r2SCAN run on tetragonal Cu1 In1 Sn1 [P42/mmc] finished: density of states within about 0.4 eV of the Fermi level = 0.317 states/eV per atom
PET-OMAD-S (machine-learned potential) run on In3Ga2N5 [R3m] (remark: without LO-TO splitting) finished: top optical phonon = 665 cm⁻¹
optPBE-vdW run on orthorhombic magnesium wolframate [Cmcm] (remark: doubtful) finished: mean electron mass = 5.02 electron masses
r2SCAN+D3(BJ) run on trigonal Ba1 Ca1 O9 Sr2 Ta2 [P-3m1] finished: volume = 14.1 Å³ per atom
GW (G₀W₀@PBE) run on rhombohedral Li7 O6 Ta1 [R3], +2.4% [0001] uniaxial strain finished: theoretical band gap = 6.67 eV
vdW-DF-cx run on HfGeO4 [Cmmm] finished: volume = 11.0 Å³ per atom [lab value: HfGeO4 (I41/a): volume 10.34 Å³/atom (diffraction)]
PET-MAD-S 1.6 (machine-learned potential) run on monoclinic ordered Sc0.5Al0.5N [Cm], constrained to the ScGaN2 lattice (remark: without LO-TO splitting) finished: top optical phonon = 715 cm⁻¹
HSE06 run on TiNi4Au [F-43m] finished: volume = 12.2 Å³ per atom
BEEF-vdW run on monoclinic Cu3 S2 Tl1 [C2/m] finished: energy of formation = -0.26 eV per atom [lab value: formation enthalpy -159 kJ/mol (298 K, EMF)]
MACE-MPA-0 (machine-learned potential) run on tetragonal Cu1 Ni5 [P4/mmm] finished: volume = 11.1 Å³ per atom
MACE-MPA-0 (machine-learned potential) run on orthorhombic Cd1 Pb1 Sn1 Te3 [Imm2] finished: volume = 32.3 Å³ per atom
r2SCAN run on rhombohedral As2 Cd1 O6 Pb1 [R3] finished: volume = 16.9 Å³ per atom
r2SCAN run on tetragonal ordered Sn0.5Ge3.5C [I-4m2], biaxially strained by +1% in the (100) plane finished: energy relative to the unstrained cell = 1.920 meV/atom, mean in-plane stress, positive in tension = 1.648 GPa
PBEsol run on rhombohedral Hg1 S2 Zr1 [R-3m] (remark: without LO-TO splitting) finished: top optical phonon = 334 cm⁻¹
r2SCAN+rVV10+SOC run on orthorhombic Ba2 Ga4 In1 Mg1 Zn2 [C222], biaxially strained by -1.5% in the (001) plane (remark: doubtful) finished: density of states within about 0.2 eV of the Fermi level = 0.398 states/eV per atom
PBEsol run on monoclinic Ag1 Au1 Ba2 O4 [C2/m], [100], [001] shear strain component = +2.25% finished: lowest optical phonon at the zone centre (negative if imaginary) = 41.57 cm⁻¹
PBE0 run on trigonal antimony selenide bromide [P3m1] finished: theoretical band gap = 1.83 eV [lab value: SbSeBr (Pnma): band gap 1.92 eV (single crystal, photoconductivity spectrum)]
MACE-MPA-0 (machine-learned potential) run on tetragonal C1 Ti1 Y1 [P4/nmm], constrained to the YTiO lattice (remark: without LO-TO splitting) finished: top optical phonon = 579 cm⁻¹
PET-OMAD-S (machine-learned potential) run on TiCuRhGa [F-43m] finished: energy of formation = -0.54 eV per atom
r2SCAN+rVV10 run on tetragonal Cu4 Ni1 Rh2 [I4/mmm] finished: density of states within about 0.2 eV of the Fermi level = 0.944 states/eV per atom, spin polarisation near the Fermi level = -35.82 %, largest spin moment on one atom = 0.692 μB
HSE12s run on cubic nickel monogermanide [P213], constrained to the NiSi lattice (remark: without LO-TO splitting) finished: top optical phonon = 322 cm⁻¹
r2SCAN run on ilmenite CdSnO3 [R-3], +0.75% uniaxial strain along [11-20] finished: lattice constant a = 5.473 Å, lattice constant c = 14.99 Å, density = 7.114 g/cm³, mean distance to the nearest neighbour = 2.088 Å, shortest distance from Sn to its first shell of neighbours = 2.051 Å, longest distance from Sn to its first shell of neighbours = 2.118 Å [lab value: unstrained CdSnO3 (R-3): a = 5.453, c = 14.96 Å; unstrained CdSnO3 (perovskite type, Pnma): density 7.615 g/cm³ (X-ray cell volume)]
HSE06 run on hexagonal In1 Pd2 Sr1 [P63/mmc], +1% [11-20] uniaxial strain finished: theoretical band gap = 0.00 eV
HSE06 run on cubic Au3 Se4 V1 [P-43m], +1.5% biaxial (110) strain at constant perpendicular cell length (remark: without LO-TO splitting) finished: top optical phonon = 298 cm⁻¹
PET-OMat-S (machine-learned potential) run on TiIr [P4/mmm] finished: volume = 15.1 Å³ per atom [lab value: volume 15.21 Å³/atom (diffraction)]
PBEsol run on Al6As5Sb [Pmm2] finished: theoretical smallest direct gap = 0.761 eV
HSE06 run on LaGaAl [P63/mmc] finished: density of states within about 0.2 eV of the Fermi level = 0.436 states/eV per atom, shear modulus (Hill average) = 56.94 GPa, Young's modulus (Hill average) = 133.7 GPa, elastic constant C11 = 164.4 GPa, elastic constant C12 = 36.31 GPa, elastic constant C13 = 32.26 GPa
r2SCAN run on trigonal Bi2 Cs1 In5 [P3m1] finished: energy of formation = -0.05 eV per atom
PET-OMat-S+D3(BJ) (machine-learned potential) run on trigonal Ba3 Nb2 O9 Sr1 [P-3m1], biaxially strained by +1.2% in the (0001) plane finished: volume = 16.1 Å³ per atom [lab value: unstrained Ba3 Nb2 O9 Sr1 (P63/mmc): volume 16.33 Å³/atom (diffraction)]
PBEsol run on hexagonal titanium(II) selenide [P-6m2] finished: volume = 16.5 Å³ per atom [lab value: TiSe (P63/mmc): volume 17.06 Å³/atom (diffraction)]
optB88-vdW run on tetragonal Ag1 La1 O1 [P4/nmm] finished: volume = 21.2 Å³ per atom
HSE06 run on tetragonal In1 La2 Te1 [P4/mmm] finished: lowest optical phonon at the zone centre (negative if imaginary) = 54.24 cm⁻¹